Computed values

Ag2BaO2 (I41/amd, no. 141) by r2SCAN meta-GGA -> atomic volume 19 Å^3/atom
CaCl8Na2U (P2/m, no. 10) by r2SCAN+U -> atomic volume 29 Å^3/atom
Ag2Cl6Li (P21/c, no. 14) by r2SCAN+rVV10 -> atomic volume 22 Å^3/atom
LaPt2Sn (P63/mmc, no. 194) by r2SCAN meta-GGA -> atomic volume 22 Å^3/atom
Ag5Bi2F12 (C2/m, no. 12) by r2SCAN meta-GGA -> atomic volume 14 Å^3/atom
AlHfSc (P63/mmc, no. 194) by r2SCAN meta-GGA -> atomic volume 20 Å^3/atom
Mg7Y (I4/mmm, no. 139) by r2SCAN meta-GGA -> atomic volume 24 Å^3/atom
Zr6Fe2Cu (Immm) by r2SCAN meta-GGA -> atomic volume 19 Å^3/atom
NiO6PbU (P312, no. 149) by r2SCAN+U -> atomic volume 13 Å^3/atom
CsI8K4Rb3 (R-3m, no. 166) by r2SCAN+rVV10 -> atomic volume 47 Å^3/atom
Sr5Bi3N (I4/mcm) by r2SCAN+rVV10 -> atomic volume 33 Å^3/atom
AsO2Pu2 (P-3m1, no. 164) by r2SCAN meta-GGA -> atomic volume 18 Å^3/atom
BaGeMgS4 (P21/m, no. 11) by r2SCAN+rVV10 -> atomic volume 24 Å^3/atom
N4TaTi2Zr (P2/m, no. 10) by r2SCAN meta-GGA -> atomic volume 10 Å^3/atom
Cr2Ir5Rh (Amm2, no. 38) by r2SCAN meta-GGA -> atomic volume 14 Å^3/atom
TlAgMn2Br6 (C2/c) by r2SCAN+U+rVV10 -> atomic volume 32 Å^3/atom
Au6YZn6 (Immm, no. 71) by r2SCAN meta-GGA -> atomic volume 17 Å^3/atom
Cl6LiPRb2 (Fm-3m, no. 225) by r2SCAN+rVV10 -> atomic volume 24 Å^3/atom
Al3Si2Zr3 (P-62m, no. 189) by r2SCAN meta-GGA -> atomic volume 18 Å^3/atom
Sr2Ag4AlSn3 (P-4m2) by r2SCAN meta-GGA -> atomic volume 24 Å^3/atom
Ca2O5Te (P21/c, no. 14) by r2SCAN meta-GGA -> atomic volume 13 Å^3/atom
B4ErRh4 (P42/nmc, no. 137) by r2SCAN meta-GGA -> atomic volume 12 Å^3/atom [observed: volume = 11.48 Å³/atom (diffraction)]
Ca3N8Ta3Zr (R-3m, no. 166) by r2SCAN meta-GGA -> atomic volume 13 Å^3/atom
In3Ti4Zn (P4/mmm, no. 123) by r2SCAN meta-GGA -> atomic volume 18 Å^3/atom
Ag2CrO4 (Fddd) by r2SCAN meta-GGA -> atomic volume 14 Å^3/atom [observed: Ag2CrO4 (Pnma): volume = 13.99 Å³/atom (diffraction)]
Cu2ScY (P4/mmm, no. 123) by r2SCAN meta-GGA -> atomic volume 19 Å^3/atom
F6FeRb2Sb (I4/mmm, no. 139) by r2SCAN+U -> atomic volume 19 Å^3/atom
EuO5SiV (P-1, no. 2) by r2SCAN+U -> atomic volume 12 Å^3/atom
FK2RbSe (P4/mmm, no. 123) by r2SCAN+rVV10 -> atomic volume 27 Å^3/atom
Br8K6Pb (R-3, no. 148) by r2SCAN+rVV10 -> atomic volume 35 Å^3/atom
IrO4Pt (Cmmm, no. 65) by r2SCAN meta-GGA -> atomic volume 11 Å^3/atom
Sc2NbZn (P4/mmm) by r2SCAN meta-GGA -> atomic volume 20 Å^3/atom